{"formula": "MgPtSn2", "sg": "R3m", "xc": "r2SCAN", "formation energy [eV per atom]": -0.5}
{"formula": "Li8Au", "sg": "I4/mmm", "xc": "r2SCAN", "average volume per atom [Å3/atom]": 18}
{"formula": "Mn3Fe (100)", "sg": "P4/mmm", "xc": "r2SCAN", "surface energy [J/m²]": 2.1}
{"formula": "GaSe", "sg": "Pa-3", "xc": "vdW-DF-cx", "average volume per atom [Å3/atom]": 23, "measured": "GaSe (P63/mmc): volume = 24.13 Å³/atom (diffraction)"}
{"formula": "Al2Se3", "sg": "Cc", "xc": "diffusion Monte Carlo on cohesion (with LDA's fixed nodes)", "DMC atomization energy per atom [eV per atom]": 4.01, "measured": "Al2Se3 (phase not stated): cohesive energy = 3.93 eV per atom (heats of formation)"}
{"formula": "Rb3Cu2O5", "sg": "Cmcm", "xc": "r2SCANh", "remark": "the magnetic order is undecided", "largest site-resolved magnetic moment [μ_B]": 0.94, "magnetic polarization J [T]": 0.05, "energy gain of the FM state over the most stable alternative spin configuration [meV per magnetic atom]": 0.0}
{"formula": "Ni14Mn3Fe6Si7O40", "sg": "Cm", "xc": "r2SCAN", "average volume per atom [Å3/atom]": 10}
{"formula": "MgSiO3", "sg": "C2/m", "xc": "r2SCAN", "formation energy [eV per atom]": -3.0, "measured": "MgSiO3 (phase not stated): formation enthalpy = -1548 kJ/mol, or -3.2098 eV/atom (298 K)"}
{"formula": "CoZn (110)", "sg": "P4/mmm", "xc": "r2SCAN", "work function φ [eV]": 4.2}
{"formula": "CaNiPd6", "sg": "Fm-3m", "xc": "r2SCAN", "ρ [g/cm^3]": 9.95, "cohesive energy per atom [eV per atom]": 4.13}
{"formula": "NbPd3Te3", "sg": "Amm2", "xc": "r2SCAN+rVV10", "ρ [g/cm^3]": 8.70, "E_hull (compound itself excluded from the hull) [meV per atom]": 51, "cohesive energy per atom [eV per atom]": 4.36, "DOS at E_F [per eV per atom]": 0.43}
{"formula": "Ca3Pm3TlSnN2", "sg": "R-3m", "case": "(10-14) surface", "xc": "r2SCAN+rVV10", "surface energy [J/m²]": 1.2}
{"formula": "NiIn2Sb3", "sg": "C2/c", "xc": "r2SCAN+rVV10", "magnetic moment per atom [μ_B/atom]": 0.0}
{"formula": "Mo2FeBe2", "sg": "P4/mbm", "xc": "r2SCAN", "modulus of rigidity [GPa]": 151, "E-modulus [GPa]": 365}
{"formula": "Ca2SnS4", "sg": "Cm", "xc": "r2SCAN+rVV10", "B_0 [GPa]": 37}
{"formula": "β-FeMoO4", "xc": "r2SCAN+U", "remark": "not an altermagnet", "current spin polarization along the optimal direction [%]": 0.00, "largest altermagnetic band splitting [eV]": 0.00, "average altermagnetic (AM) splitting of opposite-spin bands [eV]": 0.000}
{"formula": "FeF3", "sg": "P6/mmm", "xc": "r2SCAN+U", "B_0 [GPa]": 85, "measured": "FeF3 (R-3c): bulk modulus = 14 GPa (time-of-flight neutron powder diffraction to 8.28 GPa)"}
{"formula": "Na2Sn2Se3", "sg": "C2/c", "xc": "HSE06", "calculated smallest direct gap [eV]": 2.01, "calculated E_gap with SO coupling [eV]": 1.80}
{"formula": "Nb4CrC4", "sg": "I4/m", "xc": "PBEsol", "formation energy [eV per atom]": -0.5}
{"formula": "CaFeNiP2", "sg": "I-4m2", "xc": "r2SCAN", "largest site-resolved magnetic moment [μ_B]": 2.18, "magnetic polarization J [T]": 0.00, "magnitude of the spin polarization at the Fermi level [%]": 0.00, "energy gain of the FM state over the most stable alternative spin configuration [meV per magnetic atom]": -78}
{"formula": "NbAuSn2", "sg": "I4/mmm", "xc": "r2SCAN", "ρ [g/cm^3]": 10.88, "E_hull (compound itself excluded from the hull) [meV per atom]": 213, "cohesive energy per atom [eV per atom]": 4.03, "DOS at E_F [per eV per atom]": 0.22}
{"formula": "full-Heusler Ni2ZrGa", "xc": "anisotropic Eliashberg theory in r2SCAN", "superconducting transition temperature from anisotropic Eliashberg theory with the r2SCAN functional [K]": 9.4, "measured": "superconducting temperature = 2.9 K (Heusler, polycrystal)"}
{"formula": "Ni16OS15", "sg": "P-6m2", "xc": "r2SCAN", "magnetic moment per atom [μ_B/atom]": 0.0}
{"formula": "Ti2CuBe3", "sg": "P6_3/mmc", "xc": "r2SCAN", "magnetic moment per atom [μ_B/atom]": 0.4, "measured": "TiBe1.5Cu0.5 (alloy, Fd-3m): saturation moment per atom = 0.08 μB (from spontaneous magnetization)"}